First-principles data

Nb$_{12}$Cu$_3$Pb (Fm$\bar{3}$) | rVV10 | average volume per atom 18 Å³/atom
Fe$_8$Pt (I4/mmm) | PBEsol | average volume per atom 12 Å³/atom
Cs$_2$AgBiI$_5$Br (I4mm) | PBEsol | average volume per atom 41 Å³/atom
HfIrCoIn (F$\bar{4}$3m) | PET-OMat-S (machine-learned potential) | average volume per atom 16 Å³/atom
Ag$_2$SnTiS$_4$ (Pmn2$_1$) | r2SCAN+D3(BJ) | average volume per atom 23 Å³/atom
HfSnSSe$_3$ (Pm) | r2SCAN+rVV10 | average volume per atom 25 Å³/atom
rock-salt PbSe (Fm-3m) | PBEsol | average volume per atom 28 Å³/atom [observed: volume 28.45 Å³/atom (120 K, diffraction)]
La$_2$Zn$_2$SiGe (C222$_1$) | HSE06 | average volume per atom 23 Å³/atom